compound & space group & system & method & result & experiment \\
\hline
copper aluminum selenide Cu$_{6}$Al$_{19}$Se$_{32}$ & P$\bar{4}$2m & (1 0 1) face & r2SCAN meta-GGA & surface energy per unit area 0.51 J/m² & - \\
C$_{32}$H$_{34}$BO$_{4}$N(1 0 0) surface & P1 & - & r²SCAN+D4 & surface energy per unit area 0.10 J/m² & - \\
Li$_{2}$SiSe$_{2}$S & Cmc2$_{1}$ & - & r2SCAN meta-GGA & mass per unit volume 2.95 g/cm^3; formation energy ΔE$_{cp}$ relative to the most competing phases 15 meV/atom; atomization energy per atom 3.70 eV/atom & - \\
PbCeGe2O8 & I-4 & - & r2SCAN meta-GGA & mass per unit volume 7.32 g/cm^3; formation energy ΔE$_{cp}$ relative to the most competing phases 72 meV/atom; atomization energy per atom 5.12 eV/atom & - \\
V2Fe & I4/mmm & - & r2SCAN meta-GGA & B$_{0}$ 133 GPa & - \\
NaSrPaZrO$_{6}$ & Pc & - & r2SCAN meta-GGA & mass per unit volume 6.12 g/cm^3; formation energy ΔE$_{cp}$ relative to the most competing phases 54 meV/atom; atomization energy per atom 6.62 eV/atom & - \\
Ba3C12O2 & P-3m1 & - & r2SCAN meta-GGA & B$_{0}$ 89 GPa & - \\
strontium calcium hafnium oxide SrCaHf$_{2}$O$_{6}$ & R3 & - & r2SCAN meta-GGA & ion-clamped dielectric constant (r²SCAN) 4.04 & - \\
BaSc8As2Se8 & P2/m & - & r2SCAN meta-GGA & mass per unit volume 4.75 g/cm^3; formation energy ΔE$_{cp}$ relative to the most competing phases 35 meV/atom; atomization energy per atom 5.06 eV/atom; total density of states (TDOS) at E$_{F}$ 0.39 per eV per atom & - \\
Zn4Ti3Ge3O16 & R32 & - & HSE06 hybrid DFT & calculated E$_{g}$^dir 4.77 eV; mass per unit volume 5.08 g/cm^3; formation energy ΔE$_{cp}$ relative to the most competing phases 28 meV/atom & - \\
zinc titanium tin nitride Zn$_{2}$TiSnN$_{4}$ & Pmn2$_{1}$ & - & r2SCAN meta-GGA & formation enthalpy -0.56 eV/atom & - \\
titanium oxide Ti$_{3}$O$_{5}$ & C2/m & - & HSE06 hybrid DFT & volume per atom 11.1 Å³/atom & volume = 10.93 Å³/atom (diffraction) \\